DFT results

With r²SCAN, we obtain for Ag2B2TeS2Se (#5) (biaxial ε∥ = +1.2%, (001) plane) a theoretical lowest direct band-gap energy E_dir of 1.831 eV.
With HSE, we obtain for MgHg4Se5 (#119) a theoretical lowest direct band-gap energy E_dir of 0.426 eV.
In the lab, MgZnO2 (alloy, P63mc) shows a band gap of 4.5 eV (film). Calculations on MgZnO2 (#123) (+1% [110] uniaxial strain, lateral dimensions fixed) with r²SCANh yield a theoretical lowest direct band-gap energy E_dir of 4.446 eV.
With HSE, we obtain for Ga2Al3PAs4 (R3m) a theoretical lowest direct band-gap energy E_dir of 2.022 eV and an orientationally averaged effective hole mass (harmonic average) of 0.231 m0.